First-principles data

According to PBEsol, ordered Sn₀.₅Ge₀.₅Se (P4/mmm, tetragonal) has a cell volume per atom of 24.0 Å³/atom.

As measured, unstrained K2AgF4 (Cmce) has a volume of 17.95 Å³/atom (200 K, diffraction). At the PET-MAD-S 1.6 (machine-learned potential) level, K₂AgF₄ (I4/mmm, tetragonal) (under biaxial strain of +1.5% in the (110) plane) shows a cell volume per atom of 17.7 Å³/atom.

At the PBE level, Zr₂Ti₄NbN₇ (R3̄m, rhombohedral) (under biaxial strain of +0.5% in the (0001) plane) shows a cell volume per atom of 10.6 Å³/atom.

According to r²SCAN, LaInN₂ (P4/mmm, tetragonal) has a cell volume per atom of 16.0 Å³/atom.

According to SevenNet-l3i5 (machine-learned potential), PtNi₃Ge₂Si₂ (Pm, monoclinic) has a cell volume per atom of 13.7 Å³/atom.

According to PBE, ErMn₆Ge₆ (P6/mmm, hexagonal) has a cell volume per atom of 14.5 Å³/atom.

At the LDA level, CeRu4P12 (Im-3) (at 6 GPa) shows a cell volume per atom of 14.4 Å³/atom.

At the r²SCAN level, MgLi6Zn (P4/mmm) shows a cell volume per atom of 17.9 Å³/atom.

According to PBEsol, Ti₃Nb₂CN₄ (R3m, rhombohedral) (-1% [0001] uniaxial strain) has a cell volume per atom of 9.9 Å³/atom.

According to PBE, FeCr₂S₂Se₂ (C2/m, monoclinic) (under biaxial strain of -1.6% in the (001) plane) has a cell volume per atom of 17.0 Å³/atom.

Experimentally, unstrained ZnTe (F-43m) has a volume of 28.22 Å³/atom (diffraction). According to PBEsol, zinc blende ZnTe (under biaxial strain of +2% in the (001) plane) has a cell volume per atom of 28.3 Å³/atom.

According to PBEsol, Cr₂FeRuN (P4/mmm, tetragonal) (4.5 GPa) has a cell volume per atom of 10.3 Å³/atom.

At the PBE+D3(BJ) level, HfSnSSe₃ (P3m1, trigonal) (under biaxial strain of -1% in the (0001) plane) shows a cell volume per atom of 23.8 Å³/atom.

According to r²SCAN, TiWC (P3m1, trigonal) (under biaxial strain of +2% in the (101̄0) plane) has a cell volume per atom of 12.9 Å³/atom.

At the LDA level, LaYAl₂O₆ (P4/mmm, tetragonal) shows a cell volume per atom of 10.1 Å³/atom.

According to SevenNet-l3i5 (machine-learned potential), ZnPtO₃ (Cmcm, orthorhombic) (4 GPa) has a cell volume per atom of 10.5 Å³/atom.

At the PET-OMAD-S (machine-learned potential) level, YInSc5N7 (Cm) (+1% biaxial strain in the (001) plane) shows a cell volume per atom of 12.0 Å³/atom.

At the PBE level, Ti₃Hf₂C₂N₃ (R3m, rhombohedral) (under biaxial strain of +2.4% in the (0001) plane) shows a cell volume per atom of 11.2 Å³/atom.

According to CHGNet 0.3.0 (machine-learned potential), FeGe₂ (Fmmm, orthorhombic) (under biaxial strain of +2% in the (001) plane) has a cell volume per atom of 14.7 Å³/atom.

At the LDA level, InSb3Se6 (R3m) shows a cell volume per atom of 25.2 Å³/atom.

Experimentally, Ba2N (R-3m) has a volume of 35.03 Å³/atom (293 K, diffraction). According to PBE+D3(BJ), Ba₂N (R3̄m, rhombohedral) has a cell volume per atom of 33.6 Å³/atom.

In experiments on TiB2 (P6/mmm) at ambient pressure, the volume is 8.59 Å³/atom (diffraction). At the PBEsol level, AlB2-type TiB2 (P6/mmm) (at 12 GPa) shows a cell volume per atom of 8.0 Å³/atom.

At the PBEsol level, Ti₂Zn₃Sb₄ (P4̄3m, cubic) (1 GPa) shows a cell volume per atom of 25.4 Å³/atom.

According to PBEsol, BeSnCTe (I212121) (at 1.5 GPa) has a cell volume per atom of 18.7 Å³/atom.

According to GFN1-xTB (tight binding), Ti₃NbC₄ (P4̄3m, cubic) (+2% [110] uniaxial strain) has a cell volume per atom of 12.0 Å³/atom.

At the PBEsol level, ScGe2NbO6 (Amm2) (-1% biaxial strain in the (001) plane) shows a cell volume per atom of 13.2 Å³/atom.

In experiments on CdGa2S4 (I-4), the volume is 22.37 Å³/atom (diffraction). At the PBEsol level, CdGa₂S₄ (Fd3̄m, cubic) shows a cell volume per atom of 19.9 Å³/atom.

According to GFN1-xTB (tight binding), ordered Si₀.₅Ge₀.₂₅Sn₀.₂₅ (R3m, rhombohedral) (-0.5% [0001] uniaxial strain) has a cell volume per atom of 24.5 Å³/atom.

In experiments on GeS (Pnma), the volume is 20.48 Å³/atom (diffraction). At the LDA level, cubic GeS (Fm3̄m, cubic) shows a cell volume per atom of 18.5 Å³/atom.

According to revPBE+D3, BiSbSe₂Te (R3m, rhombohedral) (under biaxial strain of -1.5% in the (0001) plane) has a cell volume per atom of 29.2 Å³/atom.

In the lab, unstrained LaTaO4 (Cmc21) shows a volume of 13.61 Å³/atom (diffraction). According to WC, orthorhombic LaTaO₄ (under biaxial strain of +3.6% in the (001) plane) has a cell volume per atom of 14.0 Å³/atom.

Experiment gives AlAs (F-43m) a volume of 22.67 Å³/atom (diffraction). According to CHGNet 0.3.0 (machine-learned potential), zinc-blende AlAs (F-43m) has a cell volume per atom of 23.6 Å³/atom.